First-principles data

We ran MACE-MPA-0 (machine-learned potential) on B2 InPd and found that its GH is 23.69 GPa, its VRH-averaged elastic modulus E is 66.08 GPa, its C11 is 116.9 GPa, its C12 is 98.43 GPa, its C44 is 43.62 GPa and its ν (Hill average) is 0.395.
We ran PET-OMat-S (machine-learned potential) on VMgPBr (P4/mmm) and found that its GH is 36.17 GPa and its VRH-averaged elastic modulus E is 90.13 GPa.
We ran MACE-MPA-0 (machine-learned potential) on TiNbMo2N4 (Cm) and found that its GH is 84.90 GPa, its VRH-averaged elastic modulus E is 231.8 GPa, its ν (Hill average) is 0.365, its polycrystalline longitudinal elastic wave velocity vl is 7.198 km/s, its transverse sound velocity vt of the polycrystalline aggregate is 3.319 km/s and its elastic-constant Debye temperature TD is 508.9 K.
When Mg3O2Se (P-3m1) is calculated with SevenNet-0 (machine-learned potential), the GH is 52.77 GPa, the VRH-averaged elastic modulus E is 136.6 GPa, the C11 is 175.3 GPa, the C12 is 92.66 GPa, the C13 is 64.36 GPa and the C33 is 203.2 GPa.
When Al2NiCo (Pm) is calculated with PET-OMat-S (machine-learned potential), the GH is 56.74 GPa, the VRH-averaged elastic modulus E is 150.5 GPa, the ν (Hill average) is 0.326, the polycrystalline longitudinal elastic wave velocity vl is 6.180 km/s, the transverse sound velocity vt of the polycrystalline aggregate is 3.139 km/s and the elastic-constant Debye temperature TD is 452.9 K.
When GaAlSb2 (Ima2) is calculated with MACE-MPA-0 (machine-learned potential), the GH is 25.75 GPa, the VRH-averaged elastic modulus E is 66.22 GPa, the highest zone-center phonon frequency of the computed cell is 285.6 cm^-1, the configurational energy (P-4m2 ordering taken as zero) is 0.537 meV atom⁻¹, the ν (Hill average) is 0.286 and the calculated Vickers hardness (empirical relation) is 3.888 GPa. As measured, Al0.5Ga0.5Sb (alloy, F-43m) has a Knoop hardness of 335 kgf/mm² (polycrystal).
We ran EAM (force field) on Ni and found that its GH is 85.49 GPa, its VRH-averaged elastic modulus E is 221.3 GPa, its C11 is 244.4 GPa, its C12 is 147.2 GPa and its C44 is 124.7 GPa. Experiment gives Ni (Fm-3m) a shear modulus of 77 GPa (annealed), a Young's modulus of 207 GPa, a C11 of 246.5 GPa (single crystal, 293 K, adiabatic), a C12 of 154.9 GPa (single crystal, 300 K) and a C44 of 118.5 GPa (single crystal, magnetically saturated).
We ran DFT (PBE) on AlTlSb2 (P-4m2) (in the InAlSb2 lattice) and found that its GH is 19.57 GPa, its VRH-averaged elastic modulus E is 51.32 GPa, its C11 is 74.74 GPa, its C12 is 26.78 GPa, its C13 is 36.11 GPa and its C33 is 60.75 GPa.
We ran PET-OMat-S (machine-learned potential) on NiRu2PtSi4 (Pm) and found that its GH is 98.15 GPa and its VRH-averaged elastic modulus E is 251.9 GPa.
We ran DFT (LDA) on beta-HgS (F-43m) (on the lattice of CdS) and found that its GH is 11.51 GPa, its VRH-averaged elastic modulus E is 33.02 GPa, its C11 is 91.47 GPa, its C44 is 18.32 GPa, its transverse sound velocity vt of the polycrystalline aggregate is 1.196 km/s and its elastic-constant Debye temperature TD is 140.4 K. Experimentally, unstrained HgS (cinnabar, P3121) has a transverse speed of sound of 1.27 km/s. Experimentally, unstrained HgS (phase not stated) has a Debye temperature of 152 K (calorimetric, extrapolated to 0 K). Experimentally, unstrained HgS (β, F-43m) has a C11 of 81.3 GPa (300 K) and a C44 of 26.4 GPa (300 K).
We ran DFT (PBE) on wurtzite InP (P63mc) and found that its GH is 30.83 GPa, its VRH-averaged elastic modulus E is 78.85 GPa, its C11 is 104.1 GPa, its C12 is 42.46 GPa and its C13 is 30.68 GPa. Measurements on InP (F-43m) find a shear modulus of 34.3 GPa (isotropic average of measured elastic constants). Measurements on InP (zincblende, F-43m) find a Young's modulus of 93.8 GPa (isotropic polycrystal average).
When HfWMoC2 (R3m) is calculated with PET-OMat-S (machine-learned potential), the GH is 123.0 GPa, the VRH-averaged elastic modulus E is 313.0 GPa, the C11 is 405.4 GPa, the C12 is 122.6 GPa, the C13 is 151.9 GPa and the C33 is 400.6 GPa.
We ran PET-MAD-S 1.6 (machine-learned potential) on AgCuCl2 (P4/mmm) and found that its GH is 5.42 GPa, its VRH-averaged elastic modulus E is 15.72 GPa, its C11 is 59.67 GPa, its C12 is 52.82 GPa, its C13 is 46.43 GPa and its C33 is 68.18 GPa.
When cubic perovskite CaTlF3 (in the CsCaF3 lattice) is calculated with DFT (PBEsol), the GH is 22.79 GPa, the VRH-averaged elastic modulus E is 58.66 GPa, the C11 is 95.87 GPa, the C12 is 20.80 GPa and the C44 is 16.13 GPa.
We ran PET-MAD-S 1.6 (machine-learned potential) on TiHfGe2 (Pmma) and found that its GH is 36.71 GPa, its VRH-averaged elastic modulus E is 99.49 GPa, its ν (Hill average) is 0.355, its polycrystalline longitudinal elastic wave velocity vl is 4.264 km/s, its transverse sound velocity vt of the polycrystalline aggregate is 2.022 km/s and its elastic-constant Debye temperature TD is 262.5 K.
We ran PET-MAD-S 1.6+D3(BJ) (machine-learned potential) on In2TeSe (R3m) and found that its GH is 14.37 GPa, its VRH-averaged elastic modulus E is 36.57 GPa, its C11 is 61.85 GPa, its C12 is 19.98 GPa, its C13 is 12.55 GPa and its C33 is 37.20 GPa.